PBE gives AlAs a volume of 23.6 Å³/atom. Experiment gives it a volume of 22.67 Å³/atom (diffraction).
LDA predicts that ordered In₀.₇₅Ga₀.₂₅N (P3m1) has a volume of 14.3 Å³/atom.
PBEsol gives Ge₂HfN₈Si₃ (Pm) a volume of 12.0 Å³/atom.
PBEsol predicts that C₅Ge₃Pb₄Si₄ (Pm) has a volume of 18.1 Å³/atom.